{"formula": "cubic Ca2SnS4", "sg": "Fd-3m", "xc": "r²SCAN+rVV10", "bulk elastic modulus [GPa]": 62}
{"formula": "triclinic Sr3Ni8B8", "sg": "P-1", "xc": "DFT-r2SCAN", "bulk elastic modulus [GPa]": 107}
{"formula": "hexagonal Nb3S4", "sg": "P6_3mc", "xc": "r²SCAN+rVV10", "bulk elastic modulus [GPa]": 109}
{"formula": "baddeleyite-type TiO2", "sg": "P2_1/c", "xc": "DFT-r2SCAN", "bulk elastic modulus [GPa]": 186, "lab value": "bulk modulus = 304 GPa (powder, X-ray diffraction at 15-42 GPa)"}
{"formula": "rhombohedral SrCa(CO3)2", "sg": "R-3", "xc": "DFT-r2SCAN", "bulk elastic modulus [GPa]": 75}
{"formula": "FeRh3Bi12", "sg": "R-3", "xc": "r²SCAN+rVV10", "bulk elastic modulus [GPa]": 71}
{"formula": "anatase-type ZrO2", "xc": "DFT-r2SCAN", "bulk elastic modulus [GPa]": 185, "lab value": "ZrO2 (phase not stated): bulk modulus = 212 GPa"}
{"formula": "trigonal MgTiWO6", "sg": "P3", "xc": "DFT-r2SCAN", "bulk elastic modulus [GPa]": 162}
{"formula": "cubic VFeRuSi", "sg": "F-43m", "xc": "DFT-r2SCAN", "bulk elastic modulus [GPa]": 226}
{"formula": "monoclinic SrGa2GeSiO8", "sg": "P2_1/c", "xc": "DFT-r2SCAN", "bulk elastic modulus [GPa]": 74}
{"formula": "monoclinic CoAlSi", "sg": "P2_1/m", "xc": "DFT-r2SCAN", "bulk elastic modulus [GPa]": 153}
{"formula": "orthorhombic Ag2MgGeS4", "sg": "Pmn2_1", "xc": "DFT-r2SCAN", "bulk elastic modulus [GPa]": 58}
{"formula": "triclinic InAlSi2S6", "sg": "P1", "xc": "DFT-r2SCAN", "bulk elastic modulus [GPa]": 27}
{"formula": "Ag4CdFe2TiO8", "sg": "C2/m", "xc": "DFT-r2SCAN", "bulk elastic modulus [GPa]": 137}
{"formula": "hexagonal KGd4H3Br8", "sg": "P-6m2", "xc": "DFT-r2SCAN", "bulk elastic modulus [GPa]": 17}
{"formula": "Nb5Co3", "sg": "P4/mmm", "xc": "DFT-r2SCAN", "bulk elastic modulus [GPa]": 187}
{"formula": "rhombohedral SrSn2Sb2As2", "sg": "R-3m", "xc": "DFT-r2SCAN", "bulk elastic modulus [GPa]": 41}
{"formula": "trigonal Mn4GeSe2", "sg": "P-3m1", "xc": "DFT-r2SCAN", "bulk elastic modulus [GPa]": 25}
{"formula": "Y4InN5", "sg": "R-3m", "xc": "DFT-r2SCAN", "bulk elastic modulus [GPa]": 171}
{"formula": "monoclinic Hf4CrNi3As4", "sg": "Pm", "xc": "DFT-r2SCAN", "bulk elastic modulus [GPa]": 163}
{"formula": "Sc3Ti4N8", "sg": "I4/mmm", "xc": "DFT-r2SCAN", "bulk elastic modulus [GPa]": 234}
{"formula": "monoclinic Nb6C5", "case": "spin polarisation off", "xc": "DFT-r2SCAN", "bulk elastic modulus [GPa]": 248}
{"formula": "tetragonal Hf3FeCo2N", "sg": "P4mm", "xc": "DFT-r2SCAN", "bulk elastic modulus [GPa]": 166}
{"formula": "Be4SiN4", "sg": "P2/m", "xc": "DFT-r2SCAN", "bulk elastic modulus [GPa]": 235}